PET-OMat-S+D3(BJ) (machine-learned potential) predicts that cubic InP [F-43m] (remark: without LO-TO splitting) has a highest Γ-point phonon frequency of 296 cm^-1. As measured, it has a highest zone-centre phonon of 304 cm⁻¹ (at room temperature, by Raman scattering, on a single crystal). DFT (PBE) gives trigonal ZnSiN2 [P3m1] (remark: without LO-TO splitting) a highest Γ-point phonon frequency of 986 cm^-1. PET-OMat-S (machine-learned potential) predicts that tetragonal Fe5Pd4Pt [P4/mmm] (remark: without LO-TO splitting) has a highest Γ-point phonon frequency of 243 cm^-1. PET-OMat-S (machine-learned potential) predicts that hexagonal Mg4As2S [P-6m2] (remark: without LO-TO splitting) has a highest Γ-point phonon frequency of 430 cm^-1. SevenNet-l3i5 (machine-learned potential) predicts that hexagonal CdIn2GeO6 [P-6m2] (remark: without LO-TO splitting) has a highest Γ-point phonon frequency of 713 cm^-1. DFT (PBEsol) predicts that thortveitite-type In2Ge2O7 [C2/m] (+2% uniaxial strain along [010]) (remark: without LO-TO splitting) has a highest Γ-point phonon frequency of 978 cm^-1. SevenNet-0 (machine-learned potential) gives trigonal CdSiCS [P3m1] (-1% uniaxial strain along [0001]) (remark: without LO-TO splitting) a highest Γ-point phonon frequency of 674 cm^-1. MACE-MPA-0+D3(BJ) (machine-learned potential) gives Ga4PAs2Sb [P3m1] (remark: without LO-TO splitting) a highest Γ-point phonon frequency of 362 cm^-1.